| Formula | Symmetry | Functional | Result | experiment |
|---|---|---|---|---|
| Ta3GeC | Cmcm | r2SCAN | modulus of rigidity 120 GPa; Young's modulus of elasticity 310 GPa; Poisson coefficient 0.29; volumetric mass density 14.3 g/cm3; bulk modulus 241 GPa; A^U 0.39 | - |
| monoclinic Cr2LiCs3Cl9 | No. 12 | r²SCAN+U+rVV10 | conduction-band density-of-states effective mass 0.61 m_e; Nc at 300 K 1.2e+19 cm^-3; E(next same-spin CB) − E(lowest CB) 0.19 eV; spin splitting between the conduction band edges 2.26 eV; mh 3.3 m_e; density-of-states mass md* for holes 3.8 m_e | - |
| monoclinic ErBa2Cl7 | No. 14 | r²SCAN+rVV10 | atomic volume 27.3 A^3/atom | volume 27.70 Å³/atom (300 K, diffraction) |
| Ru2TiIn | P4/mmm | r2SCAN | Ti quadrupolar coupling constant CQ (absolute value) 11.0 MHz; Ti NQR frequency ν_NQR (highest line) 2.35 MHz; Vzz(In) -0.92 ×10²¹ V/m²; (Vxx − Vyy)/Vzz at the In site 0.00; In quadrupolar coupling constant CQ (absolute value) 17.1 MHz; In NQR frequency ν_NQR (highest line) 2.85 MHz | - |
| monoclinic Be2MgTeO6 | No. 15 | r²SCAN + SOC | VB spin splitting 0.00 meV; coefficient α of the SOC-induced valence-band spin splitting 0.00 eV Å; spin-splitting energy ΔE (CB) 0.00 meV; spin-splitting parameter α of the conduction band 0.00 eV Å | - |
| monoclinic Ga2CsP5O16 | No. 7 | r2SCAN | energy above the convex hull 0.0 meV atom⁻¹; atomisation energy per atom 5.22 eV atom⁻¹; volumetric mass density 3.47 g/cm3 | - |
| hexagonal NbCeGe3 | No. 194 | r2SCAN | plasma frequency 2.15 eV; root mean square (RMS) electron velocity on the Fermi surface 2.83 ×10⁵ m/s; ρλ 35.4 ×10⁻¹⁶ Ω m²; minimum plasma energy ħω_p 1.99 eV; maximum plasma energy ħω_p 2.44 eV; resistivity × MFP along the best axis 30.2 ×10⁻¹⁶ Ω m² | - |
| β2-UNa2F6 | - | r²SCAN+U | energy above the convex hull 18 meV atom⁻¹; volumetric mass density 5.79 g/cm3 | density 5.74 g/cm³ (β2, hexagonal, X-ray diffraction) |